Simulation summary

RuNiSi in F-43m, on the lattice of CoNiSi | WC | total magnetic moment per atom 0.00 Bohr magnetons per atom
Fe6Al2SnSi3 in P3m1 | PET-OMat-S (machine-learned potential) | lowest optical-branch frequency at the BZ center (negative for an imaginary mode) 75.87 cm⁻¹
Ti3SSe5 in P3m1 | rev-vdW-DF2 | ΔHf -1.21 eV/atom
hcp tantalum metal | DFT-PBEsol | cell volume per atom 18.1 Å³/atom [observed: Ta (P-421m): volume = 18.34 Å³/atom (diffraction)]